We ran DFT-PBEsol on Cu5NiSn2 in Amm2 (at 10 GPa) and found that its lattice parameter along the a axis is 4.187 angstrom, its length of lattice vector b is 5.264 angstrom, its lattice constant c is 9.261 angstrom, its mass per unit volume is 9.986 g/cc, its ⟨dNN⟩ is 2.531 angstrom and its shortest Cu–X distance (X in the first shell) is 2.488 angstrom.
When simple cubic elemental bismuth in #221 is calculated with optB88-vdW, the volume per atom is 36.7 Å³/atom. As measured, Bi (R-3m) has a volume of 35.38 Å³/atom (diffraction).